## ZrTiNb2B8 in Cmmm, no. 65
DFT-PBEsol results
cell volume per atom: 9.2 Å³/atom

## La4MnFeCo2Si4 in I-42m
DFT-PBEsol results
cell volume per atom: 19.2 Å³/atom

## InAlN2 in P3m1
DFT-PBE results
cell volume per atom: 13.2 Å³/atom

## SnPb2Se2Te in Immm, no. 71
DFT-PBEsol results
cell volume per atom: 29.1 Å³/atom

## HfWO5 in Pmc21, no. 26
MACE-MPA-0 (machine-learned potential) results
cell volume per atom: 18.0 Å³/atom

## Na3TlTe3 in Pm-3m, no. 221
DFT-PBEsol results
cell volume per atom: 34.3 Å³/atom

## In3Ga2As3Sb2 in R3m, no. 160
DFT-PBEsol results
cell volume per atom: 28.5 Å³/atom

## MoP2 in Cmc21, no. 36
DFT-r2SCAN results
cell volume per atom: 14.8 Å³/atom

## half-Heusler LiZnAs in F-43m
DFT-PBE results
cell volume per atom: 17.7 Å³/atom

## AgAsO3 in C2/c, no. 15
SevenNet-0 (machine-learned potential) results
cell volume per atom: 15.6 Å³/atom
measured: AgAsO3 (Pca21): volume 13.57 Å³/atom (diffraction)

## delafossite CuInO2 in R-3m
DFT-PBE results
cell volume per atom: 14.1 Å³/atom
measured: volume 13.60 Å³/atom (diffraction)

## AlB2-type ZrB2
DFT-r2SCAN results
cell volume per atom: 10.3 Å³/atom
measured: volume 10.18 Å³/atom (diffraction)

## ordered GaAs0.75P0.25 in P-43m, no. 215
DFT-PBEsol results
cell volume per atom: 22.0 Å³/atom

## Pb6Te2SSe3 in Cm, no. 8
revTPSS results
cell volume per atom: 30.7 Å³/atom

## wurtzite InN
PET-OMat-S (machine-learned potential) results
cell volume per atom: 16.1 Å³/atom
measured: volume 15.39 Å³/atom (diffraction)

## WSSe in P3m1, no. 156
PBE+D3(BJ) results
cell volume per atom: 18.6 Å³/atom

## diamond cubic Si in Fd-3m, no. 227
PW91 results
cell volume per atom: 20.4 Å³/atom
measured: volume 20.02 Å³/atom (298 K, diffraction)

## LaIn2Ga4 in Cmm2
DFT-PBEsol results
cell volume per atom: 21.9 Å³/atom

## Sn3PbGe4Si4 in Cm
DFT-r2SCAN results
cell volume per atom: 25.9 Å³/atom

## BeTe in F-43m, no. 216
DFT-PBEsol results
cell volume per atom: 22.1 Å³/atom

## alpha-B6O
MACE-MPA-0 (machine-learned potential) results
cell volume per atom: 7.2 Å³/atom
measured: volume 7.37 Å³/atom (diffraction)

## Cr2VO4 in Fd-3m, no. 227
DFT-PBEsol results
cell volume per atom: 10.5 Å³/atom

## GeSiO4 in P21/c
DFT-PBEsol results
cell volume per atom: 8.6 Å³/atom

## zincblende CdTe
RPBE results
cell volume per atom: 37.9 Å³/atom
measured: volume 34.01 Å³/atom (diffraction)